Calculated properties

[r2SCAN] Mg2Sc3Ag in P4/mmm: cell length a = 3.521 Å, cell length c = 10.66 Å, density ρ = 3.660 g/cm^3, mean nearest-neighbour (NN) spacing = 3.032 Å
[r2SCAN] tetragonal magnesium acetylide in No. 136, under biaxial strain of +0.8% in the (110) plane: cell length a = 3.948 Å, cell length c = 4.974 Å, density ρ = 2.071 g/cm^3, mean nearest-neighbour (NN) spacing = 1.553 Å, shortest bond length from C to its first coordination sphere = 1.245 Å, distance from C to its farthest first-shell neighbor = 1.247 Å; vs expt.: unstrained MgC2 (P42/mnm): a = 3.934, c = 5.021 Å (powder, diffraction); unstrained MgC2 (tetragonal, P42/mnm): density 2.07 g/cm³
[r2SCAN] MAX-phase Zr2InN: cell length a = 3.292 Å, cell length c = 14.90 Å, density ρ = 7.395 g/cm^3, mean nearest-neighbour (NN) spacing = 2.486 Å, shortest bond length from In to its first coordination sphere = 3.120 Å, distance from In to its farthest first-shell neighbor = 3.292 Å; vs expt.: a = 3.27, c = 14.83 Å (MAX phase), density 7.53 g/cm³ (hexagonal, X-ray density)
[rVV10] orthorhombic Br2 O2 Sm1 Y1 in No. 74, under biaxial strain of -1% in the (001) plane: cell length a = 5.479 Å, lattice parameter b = 5.507 Å, cell length c = 16.53 Å, density ρ = 5.740 g/cm^3, mean nearest-neighbour (NN) spacing = 2.565 Å, shortest bond length from Sm to its first coordination sphere = 2.311 Å
[r2SCAN] trigonal Al5 N6 Sc1 in No. 156, under biaxial strain of +3% in the (0001) plane: cell length a = 3.257 Å, cell length c = 14.94 Å, density ρ = 3.192 g/cm^3, mean nearest-neighbour (NN) spacing = 1.913 Å, shortest bond length from Al to its first coordination sphere = 1.885 Å, distance from Al to its farthest first-shell neighbor = 1.953 Å
[r2SCAN] Ba2AuSb in Fm-3m: cell length a = 8.265 Å, density ρ = 6.980 g/cm^3, mean nearest-neighbour (NN) spacing = 3.579 Å, smallest separation between any gold atom and another atom = 3.579 Å
[r2SCAN] orthorhombic cesium lead bromide in No. 63: cell length a = 4.511 Å, lattice parameter b = 14.84 Å, cell length c = 11.61 Å, density ρ = 4.955 g/cm^3, mean nearest-neighbour (NN) spacing = 3.162 Å, shortest bond length from Br to its first coordination sphere = 3.013 Å; vs expt.: CsPbBr3 (orthorhombic, Pnma): density 4.86 g/cm³
[r2SCAN] rhombohedral Ge4 S1 Se4 Sn1 in No. 160: cell length a = 3.936 Å, cell length c = 54.09 Å, density ρ = 5.198 g/cm^3, mean nearest-neighbour (NN) spacing = 2.641 Å, shortest bond length from Se to its first coordination sphere = 2.631 Å, distance from Se to its farthest first-shell neighbor = 3.173 Å